Calculated properties

Experiment gives unstrained MnPS3 (C2/m) an ordered moment of 4.43 μB (for Mn, by neutron diffraction). Calculations on MnPS₃ [C2/m] (shear strain of +5.4% between the [010] and [100] directions) with r2SCAN yield a max. atomic spin moment m_s of 4.248 μB.
As measured, unstrained NiPS3 (monoclinic layered honeycomb, C2/m) has an ordered moment of 1.05 μB (for Ni, quoted from earlier experiment). With optB88-vdW, we obtain for NiPS₃ [C2/m] (shear strain of +5.4% between the [010] and [001] directions) a max. atomic spin moment m_s of 1.054 μB.